In the lab, MgF2 (P42/mnm) shows a volume of 10.87 Å³/atom (diffraction). PET-OMAD-S (machine-learned potential) predicts that fluorite-type magnesium difluoride [No. 225] has a volume per atom of 10.0 Å³/atom.
PET-OMat-S (machine-learned potential) gives Ag₅Ga₂ [No. 2] a B0 of 77 GPa.
r²SCAN predicts that Cs5AuO2Se [P4/mmm] has a calculated Eg^dir of 1.478 eV.
HSE gives B4Al2PSb5 [P3m1] (remark: doubtful: it includes the strain energy of another functional's geometry) a formation energy of 0.17 eV atom⁻¹.
r2SCAN0 predicts that CH₇Ga₃O [No. 2] (-3.6% biaxial strain parallel to (010)) has a calculated Eg of 4.56 eV.
r2SCAN+D3(BJ) gives CS₂ (carbon bisulfide) [No. 60] (at 2 GPa) a calculated Eg^dir of 2.773 eV.
EAM (force field) predicts that Co₄FePtNi₁₂ [No. 2] (+1% strain applied along the [100] axis) has a volume per atom of 11.1 Å³/atom.
GGA-PBEsol gives BaVMnP₂ [No. 5] a magnetization M of 0.36 Bohr magnetons per atom.
r²SCAN predicts that CsBrF₆ (cesium hexafluorobromate(V)) [No. 166] (remark: doubtful) has a mh* (harmonic average over directions) of 5.757 m₀.
r²SCAN gives Ta₃Ir₄Ag [No. 123] a density ρ of 18.28 g/cm^3, an average distance from each atom to its closest neighbor of 2.742 Å, a lattice constant a of 2.929 Å, a lattice parameter c of 15.03 Å and an average nearest-neighbor distance at the 12-coordinate Ag site of 2.917 Å.
evGW@r2SCAN predicts that CdIn₂GeP₄ [No. 121] has a calculated Eg of 1.66 eV.
r²SCAN predicts that Ni₂Pd₄Ge₃ [No. 38] (+1% biaxial strain parallel to (001)) has a lattice constant a of 3.202 Å, a unit-cell parameter b of 11.97 Å, a lattice parameter c of 6.661 Å, a density ρ of 9.895 g/cm^3, an average distance from each atom to its closest neighbor of 2.459 Å and a d_min(Ni–first shell) of 2.551 Å.
GFN1-xTB (tight binding) gives InAl₃As₂P₂ [No. 156] (-0.5% strain applied along the [112̄0] axis) an energy relative to the unstrained structure of 0.134 meV per atom and a uniaxial normal stress (compression negative) of -0.374 GPa.
GGA-PBEsol gives Ba5In [P4/mmm] (+1% uniaxial strain along [100]) a density of states within about 0.2 eV of the Fermi energy of 1.514 states/eV per atom, an energy relative to the unstrained structure of 0.339 meV per atom and a uniaxial normal stress (compression negative) of 0.212 GPa.
Measurements on unstrained Fe2CoSi (inverse Heusler Xa (Hg2CuTi type), F-43m) find a saturation moment per atom of 1.248 μB. GAM predicts that inverse Heusler Fe2CoSi [F-43m] (+3% biaxial strain in the (001) plane) has a magnetization M of 1.50 Bohr magnetons per atom.
PET-OMat-S (machine-learned potential) gives BeSn₂HgSe₄ [No. 10] a volume per atom of 24.2 Å³/atom.
GGA-PBEsol predicts that RuPt₂AgCu₄ [No. 166] has a magnetization M of 0.24 Bohr magnetons per atom.
MGGAC gives InSbTe₃ [No. 36] a calculated Eg of 0.48 eV.
r²SCAN gives Ca₂Rh₃Zn [No. 166] (+1% strain applied along the [0001] axis) a lattice constant a of 5.426 Å, a lattice parameter c of 12.56 Å, a density ρ of 7.064 g/cm^3, an average distance from each atom to its closest neighbor of 2.761 Å, a d_min(Zn–first shell) of 2.615 Å and a d_max from Zn to its first coordination shell of 2.615 Å.
In experiments on Ni3Sn (P63/mmc), the band gap is 0 eV (metallic, no gap). OFR2 gives Ni3Sn [I4/mmm] a calculated Eg of 0.00 eV.
rev-vdW-DF2 gives Ba₂N (dibarium nitride) [No. 166] a density of states within about 0.2 eV of the Fermi energy of 0.595 states/eV per atom and a Fermi-surface average of vF of 2.951 10⁵ m/s.
HSE06+D3 gives C₂₀H₁₄N₄ [No. 2] (at 3 GPa) a calculated Eg^dir of 2.698 eV.
GGA-PBEsol gives CdCeCu₂ [No. 194] a calculated Eg of 0.00 eV.
r²SCAN predicts that NiB₄ [No. 166] (+1.6% biaxial strain parallel to (0001)) has a relative change in the (0001) interplanar spacing of -0.931 %.